crystal, space group, case, theory, remark, result, expt.
vanadium dioxide (VO2), P21/c, -, DFT-PBEsol, -, density of states within about 0.4 eV of the Fermi level 0.420 states/eV per atom; spin polarisation near the Fermi level 94.67 %; largest spin moment on one atom 1.048 μB, -
copper germanide (Cu3Ge), P-6m2, -, DFT-PBEsol, -, lattice constant a 2.691 Å; lattice constant c 8.199 Å; density 8.505 g/cm³; mean distance to the nearest neighbour 2.547 Å; shortest distance from Cu to its first shell of neighbours 2.522 Å; longest distance from Cu to its first shell of neighbours 2.691 Å, -
Ge5Si2C3, Cm, -, DFT (r2SCAN), -, density of states within about 0.2 eV of the Fermi level 0.224 states/eV per atom, -
CrTiCN, P4/mmm, -, PET-OMat-S (machine-learned potential), not the ground state, volume 9.5 Å³ per atom, -
alpha-nickel(II) sulfide, P63/mmc, -, DFT (r2SCAN), -, volume 13.2 Å³ per atom, "volume 13.71 Å³/atom (300 K, diffraction)"
SrSnTi2O6, P4/mmm, fixed SrSnZr2O6 cell, DFT-PBE, -, mean distance to the nearest neighbour 2.258 Å; mean distance from the Ti site to its 6 nearest neighbours 2.087 Å, -
ScLuF6, P2/m, -, DFT-PBEsol, -, lowest optical phonon at the zone centre (negative if imaginary) -76.58 cm⁻¹, -
HfWO5, C2, -, DFT-PBEsol, -, energy of formation -2.76 eV per atom, -
CoFe, C2/m, -, DFT (r2SCAN), -, density of states within about 0.4 eV of the Fermi level 0.506 states/eV per atom; spin polarisation near the Fermi level -52.78 %; largest spin moment on one atom 2.834 μB, "CoFe (ordered CsCl type, Pm-3m): ordered moment 3.05 μB (for Fe, approximate)"
rock-salt sodium bromide, -, "biaxial ε_∥ = -1.2%, (001) plane", PBE+D3(BJ), -, "energy relative to the unstrained cell 1.444 meV/atom; mean in-plane stress, positive in tension -0.747 GPa", -
GeSb2SeTe3, -, 2D slab, DFT-PBEsol, -, lattice constant a 4.126 Å; mean distance to the nearest neighbour 2.898 Å; height between the outermost atoms 10.84 Å; shortest distance from Se to its first shell of neighbours 2.645 Å; longest distance from Se to its first shell of neighbours 2.645 Å, -
ordered In0.75Ga0.25Se, P3m1, "biaxial ε_∥ = +1%, (0001) plane", PET-MAD-S 1.6+D3(BJ) (machine-learned potential), -, "energy relative to the unstrained cell 1.562 meV/atom; mean in-plane stress, positive in tension 0.870 GPa", -
YScAl2N4, Pmm2, "(001) in-plane biaxial strain of -3%, no out-of-plane cell relaxation", SevenNet-l3i5 (machine-learned potential), -, "energy relative to the unstrained cell 29.89 meV/atom; mean in-plane stress, positive in tension -15.54 GPa", -
Sn3CdO4, -, "sheet, on the lattice of Sn3ZnO4", DFT-PBE, doubtful, ionization potential 5.29 eV, -
W3MoS7Se, P3m1, -, optB88-vdW, -, theoretical band gap 0.80 eV, -
aluminum tantalate (AlTaO4), I-4m2, -, WC, doubtful: it includes the strain energy of another functional's geometry, energy of formation -2.91 eV per atom, -
ordered Hf0.5Ti0.5O2, C2/m, "(001) in-plane biaxial strain of +1.6%, no out-of-plane cell relaxation", rev-vdW-DF2, -, mean electron mass 0.89 electron masses, -
ordered Sn0.2Si0.8C, P3m1, under 1.5 GPa pressure, DFT (r2SCAN), -, theoretical smallest direct gap 2.602 eV, -
PbPdCo2O4, P2/m, -, PET-OMat-S (machine-learned potential), -, volume 11.7 Å³ per atom, -
Hf2Ti2CN3, R-3m, +3% uniaxial deformation along [0001], DFT-PBE, -, "density of states within about 0.2 eV of the Fermi level 0.347 states/eV per atom; energy relative to the unstrained cell 11.88 meV/atom; uniaxial stress, positive in tension 11.57 GPa", -
B1 cadmium sulfide, -, starting from the halite prototype, DFT-PBEsol, doubtful: the gap is so narrow that the bands may be crossed or inverted, theoretical band gap 0.12 eV, "CdS (hexagonal, P63mc): band gap 2.42 eV"
orthorhombic CrVO4, Cmcm, -1% uniaxial strain along [001], DFT-PBE, doubtful, hole mass (harmonic mean over directions) 1.882 m_e, -
Hf2Ni12P7, P-6, -, DFT-PBE, -, net moment 0.00 μB per atom, -
cubic aluminum phosphide, -, -4.5% uniaxial deformation along [110], DFT-PBEsol, -, lowest optical phonon at the zone centre (negative if imaginary) 441.2 cm⁻¹; mean electronic relative permittivity 8.348; long-wavelength refractive index (mean over directions) 2.889, "unstrained AlP (F-43m): electronic permittivity 7.5 (300 K); unstrained AlP (zincblende, F-43m): refractive index 3 (300 K)"